| Formula | Symmetry | Case | observed | Method | Result |
|---|---|---|---|---|---|
| Ga2O3 | Ia-3 | - | Ga2O3 (Ia-3): a = 9.255 Å (film, X-ray diffraction); Ga2O3 (corundum, R-3c): density 6.44 g/cm³ (calculated from unit cell) | GGA-PBE | volumetric mass density 5.967 g cm⁻³; average nearest-neighbour interatomic distance 1.969 angstrom; lattice constant a 9.415 angstrom; average nearest-neighbor distance at the 6-coordinate Ga site 2.029 angstrom |
| MgZnSi2O6 | R3, rhombohedral | - | - | GGA-PBE | volumetric mass density 4.366 g cm⁻³; average nearest-neighbour interatomic distance 1.832 angstrom; lattice constant a 4.794 angstrom; c-axis lattice parameter 13.87 angstrom; average nearest-neighbor distance at the 6-coordinate Si site 1.813 angstrom |
| hcp potassium | - | - | K (bcc, Im-3m): density 870 kg/m³ (293 K) | GGA-PBEsol | volumetric mass density 0.914 g cm⁻³ |
| InSb | P63/mmc | - | InSb (F-43m): density 5.78 g/cm³ (300 K) | GGA-PBE | volumetric mass density 6.691 g cm⁻³; average nearest-neighbour interatomic distance 3.087 angstrom; lattice constant a 4.274 angstrom; c-axis lattice parameter 7.421 angstrom; shortest In–X distance (X any atom) 3.087 angstrom |
| TaMoSSe3 | P3m1, trigonal | - | - | rev-vdW-DF2 | volumetric mass density 7.339 g cm⁻³; average nearest-neighbour interatomic distance 2.532 angstrom; lattice constant a 3.342 angstrom; c-axis lattice parameter 12.77 angstrom; average nearest-neighbor distance at the 6-coordinate Ta site 2.585 angstrom |
| Ti2W2RuCu3 | I4mm, tetragonal | - | - | GGA-PBE | volumetric mass density 10.80 g cm⁻³; average nearest-neighbour interatomic distance 2.591 angstrom; lattice constant a 4.448 angstrom; c-axis lattice parameter 11.74 angstrom; average nearest-neighbor distance at the 14-coordinate Ru site 2.829 angstrom |
| PbGe | R-3m, rhombohedral | - | - | DFT-LDA | volumetric mass density 8.941 g cm⁻³; average nearest-neighbour interatomic distance 2.646 angstrom; lattice constant a 3.427 angstrom; c-axis lattice parameter 30.66 angstrom; average nearest-neighbor distance at the 4-coordinate Pb site 3.274 angstrom |
| Rb2CaSnBr6 | P4/mmm, tetragonal | - | - | GGA-PBE | volumetric mass density 3.428 g cm⁻³; average nearest-neighbour interatomic distance 3.122 angstrom; lattice constant a 5.801 angstrom; c-axis lattice parameter 11.65 angstrom; average nearest-neighbor distance at the 6-coordinate Ca site 2.887 angstrom |
| Rb2Sn2O3 | R-3m, rhombohedral | - | a = 6.086, c = 15.101 Å (diffraction) | GGA-PBE | volumetric mass density 4.398 g cm⁻³; average nearest-neighbour interatomic distance 2.380 angstrom; lattice constant a 6.238 angstrom; c-axis lattice parameter 15.34 angstrom; average nearest-neighbor distance at the 6-coordinate Rb site 3.123 angstrom |
| SnSi2CGe2 | P3m1, trigonal | pressure: 2 GPa | - | GGA-PBEsol | volumetric mass density 5.459 g cm⁻³; average nearest-neighbour interatomic distance 2.332 angstrom; minimum first-shell distance around C 1.849 angstrom; maximum first-shell C–neighbour separation r_max 2.267 angstrom; ΔV/V -11.30 % |
| CoCu3 | R-3m | - | - | GGA-PBE | volumetric mass density 8.905 g cm⁻³; average nearest-neighbour interatomic distance 2.529 angstrom; lattice constant a 2.529 angstrom; c-axis lattice parameter 25.21 angstrom; average nearest-neighbor distance at the 12-coordinate Co site 2.538 angstrom |
| Au2Cu2InAg | I4mm, tetragonal | - | - | r²SCAN | volumetric mass density 11.86 g cm⁻³; average nearest-neighbour interatomic distance 2.680 angstrom; lattice constant a 3.967 angstrom; c-axis lattice parameter 13.23 angstrom; average nearest-neighbor distance at the 9-coordinate Ag site 2.821 angstrom |
| Ca3ZrOsO7 | I4mm, tetragonal | - | - | GGA-PBEsol | volumetric mass density 5.448 g cm⁻³; average nearest-neighbour interatomic distance 2.089 angstrom; lattice constant a 3.965 angstrom; c-axis lattice parameter 19.92 angstrom; average Ca-site bond length (first coordination sphere) 2.711 angstrom |
| ordered Mo0.5W0.5Te2 | P-6m2, hexagonal | - | - | rVV10 | volumetric mass density 8.222 g cm⁻³; average nearest-neighbour interatomic distance 2.767 angstrom; lattice constant a 3.598 angstrom; c-axis lattice parameter 14.24 angstrom; average nearest-neighbor distance at the 6-coordinate W site 2.769 angstrom |
| ordered AlAs0.25Sb0.75 | R3m, rhombohedral | - | - | GGA-PBEsol | volumetric mass density 4.108 g cm⁻³; average nearest-neighbour interatomic distance 2.589 angstrom; lattice constant a 4.277 angstrom; c-axis lattice parameter 41.95 angstrom; average nearest-neighbor distance at the 4-coordinate Al site 2.621 angstrom |
| Pb2SbBr | P3m1, trigonal | - | - | GGA-PBE | volumetric mass density 6.470 g cm⁻³; average nearest-neighbour interatomic distance 3.128 angstrom; lattice constant a 4.611 angstrom; c-axis lattice parameter 8.586 angstrom; average nearest-neighbor distance at the 4-coordinate Br site 3.242 angstrom |
| Bi2GaInS6 | P-6m2, hexagonal | - | - | GGA-PBEsol | volumetric mass density 5.426 g cm⁻³; average nearest-neighbour interatomic distance 2.538 angstrom; lattice constant a 4.250 angstrom; c-axis lattice parameter 15.55 angstrom; average S-site bond length (first coordination sphere) 2.606 angstrom |
| AsTaO4 | Cmmm, orthorhombic | initialized in the P-1 phase | - | GGA-PBE | volumetric mass density 7.120 g cm⁻³; average nearest-neighbour interatomic distance 2.020 angstrom; lattice constant a 6.798 angstrom; b lattice parameter 7.002 angstrom; c-axis lattice parameter 3.134 angstrom; shortest Ta–X distance (X any atom) 1.979 angstrom |
| ScInO3 | I4/mcm, tetragonal | - | - | GGA-PBE | volumetric mass density 5.274 g cm⁻³; average nearest-neighbour interatomic distance 2.124 angstrom; lattice constant a 5.791 angstrom; c-axis lattice parameter 7.803 angstrom; average nearest-neighbor distance at the 6-coordinate In site 2.125 angstrom |
| LiZn | P4/mmm, tetragonal | - | - | GGA-PBEsol | volumetric mass density 4.243 g cm⁻³; lattice constant a 2.980 angstrom; c-axis lattice parameter 3.186 angstrom; average nearest-neighbor distance at the 12-coordinate Li site 2.755 angstrom |
| KScHf2O6 | I-42m | - | - | GGA-PBEsol | volumetric mass density 7.166 g cm⁻³; average nearest-neighbour interatomic distance 2.141 angstrom; lattice constant a 5.507 angstrom; c-axis lattice parameter 8.205 angstrom; average nearest-neighbor distance at the 6-coordinate Hf site 2.070 angstrom |
| Mg2ZnO3 | P-6m2, hexagonal | - | - | r²SCAN | volumetric mass density 4.041 g cm⁻³; average nearest-neighbour interatomic distance 2.007 angstrom; lattice constant a 3.475 angstrom; c-axis lattice parameter 12.73 angstrom |
| CdPbO2 | P4mm, tetragonal | - | - | rev-vdW-DF2 | volumetric mass density 8.183 g cm⁻³; average nearest-neighbour interatomic distance 2.266 angstrom; lattice constant a 4.261 angstrom; c-axis lattice parameter 3.930 angstrom; average nearest-neighbor distance at the 4-coordinate Pb site 2.407 angstrom |
| CoAgSn2 | P-3m1, trigonal | - | - | GGA-PBEsol | volumetric mass density 8.786 g cm⁻³; average nearest-neighbour interatomic distance 2.604 angstrom; lattice constant a 4.056 angstrom; c-axis lattice parameter 5.361 angstrom; average nearest-neighbor distance at the 8-coordinate Ag site 2.798 angstrom |